First-principles data

AgGaTe₃Zn(010) (Cm) (8.7 Å film) was studied in PBEsol, where its E_vac − E_VBM equals 5.1 eV.
Within r²SCAN, substitutional Co on the Sn site in NiAs-type IrSn (8.33% Co) is found to have a lattice constant a of 3.961 Å, a lattice constant c of 5.621 Å, an average distance from the impurity site to the 6 nearest atoms of 2.562 Å and a volumetric strain based on volume per atom of -1.629 %.
RuTa₅(110) (C2/m) (9.2 Å film) was studied in PBEsol, where its N(E) within ~0.2 eV of E_F equals 0.833 states/eV per atom.
Within HSE06, CdCu₂S₃SeSi(010) (Cm) (3.9 Å film) is found to have a theoretical minimum direct energy gap of 3.081 eV.
Within r²SCAN+rVV10, CNNbTi (C2/m) is found to have an average volume per atom of 10 A^3/atom.
Within PET-OMat-S (machine-learned potential), a neutral Sn vacancy defect in Sb₃Sc₁₀Sn₃ (P-62m) (32-atom cell, from the pure elements) is found to have a formation enthalpy of 3.2 eV.
Within r²SCAN+D4, CuGaO₃SSr₂(100) (P4/nmm) (3.8 Å film) is found to have a theoretical VBM–CBM gap of 0.0 eV. Measurements on bulk CuGaO3SSr2 (P4/nmm) find a band gap of 2.43 eV (powder, diffuse reflectance).
Within MACE-MPA-0 (machine-learned potential), a Ni substitutional (14-fold site) in Ti (P6/mmm) (1 in 36) is found to have a substitutional energy of 0.2 eV.
Within LDA, substitutional Y on the In site in TiAl3-type InPd₃ (20% Y) is found to have a N(E) within ~0.4 eV of E_F of 0.516 states/eV per atom.
Within r²SCAN, substitutional Si on the Ge site in Fe₆GaGe (P4/mmm) (1 in 4) is found to have a substitutional energy of -0.5 eV.
Within PBEsol, Pd₂Ti(001) (I4/mmm) (17.2 Å film) is found to have a vacuum work function of 4.7 eV.
Within PET-OMat-S (machine-learned potential), the (11-20) surface of CsPrS2 (R-3m) (8.4 Å film) is found to have a surface formation energy of 0.5 J m-2.